Simulation summary

Q: What does DFT-r2SCAN give for MgAl4S7 (space group F-43m)?
A: The average volume per atom is 23.6 Å^3/atom.

Q: What does r2SCAN+rVV10 give for B₃ON₂H (space group Cm, #8)?
A: The average volume per atom is 9.6 Å^3/atom.

Task: estimate the r2SCAN+rVV10 result for SnGe₄Se₅ (space group Pnma, #62).
Answer: average volume per atom 24.4 Å^3/atom

Q: What does DFT-r2SCAN give for LaCu₂BS₄ (space group P3₁21, #152)?
A: The average volume per atom is 17.8 Å^3/atom.

Task: estimate the DFT-r2SCAN result for zinc blende beryllium monosulfide.
Answer: average volume per atom 14.5 Å^3/atom

Task: estimate the r2SCAN+rVV10 result for MgCdIn2 (space group P4/mmm).
Answer: average volume per atom 22.7 Å^3/atom

Task: estimate the DFT-r2SCAN result for Zr₇TaN₈ (space group Fm3̄m, #225).
Answer: average volume per atom 11.8 Å^3/atom

Task: estimate the DFT-r2SCAN result for Ta₃V₂CrC (space group Fd3̄m, #227).
Answer: average volume per atom 14.0 Å^3/atom

Q: What does r2SCAN+rVV10 give for BeXeF₂ (space group C222₁, #20)?
A: The average volume per atom is 20.8 Å^3/atom.

Task: estimate the DFT-r2SCAN result for Ca₄ZrN₃ (space group P2₁/m, #11).
Answer: average volume per atom 19.6 Å^3/atom

Q: What does r2SCAN+rVV10 give for CsAgTe (space group P6₃/mmc, #194)?
A: The average volume per atom is 36.7 Å^3/atom.

Task: estimate the r2SCAN+D4 result for rhombohedral Sb2Te3 (space group R-3m).
Answer: average volume per atom 33.1 Å^3/atom
As measured, Sb2Te3 (R-3m) has a volume of 31.24 Å³/atom (diffraction).

Task: estimate the DFT-HSE06 result for CaTiO₂ (space group P6₃/mmc, #194).
Answer: average volume per atom 11.1 Å^3/atom

Q: What does r2SCAN+rVV10 give for Bi₁₃Sb₂ (space group P3̄m1, #164)?
A: The average volume per atom is 34.0 Å^3/atom.

Task: estimate the r2SCAN+D4 result for AsTe2 (space group P-3m1).
Answer: average volume per atom 27.6 Å^3/atom

Q: What does DFT-r2SCAN give for Te₈S (space group C2, #5)?
A: The average volume per atom is 35.7 Å^3/atom.